First-principles data

Crystal & Symmetry & Theory & Bulk modulus [GPa] & experiment \\
\hline
cristobalite-type BAsO$_4$ & I$\bar{4}$, #82 & r2SCAN+rVV10 & 60 & bulk modulus 49 GPa (powder, high-pressure X-ray diffraction) \\
NaIn$_2$As$_2$ & C2/m, #12 & r2SCAN+rVV10 & 35 & - \\
TiCrIr2B2 & P-62m & r2SCAN meta-GGA & 268 & - \\
FeCo$_5$Al$_4$ & R$\bar{3}$m, #166 & r2SCAN meta-GGA & 184 & - \\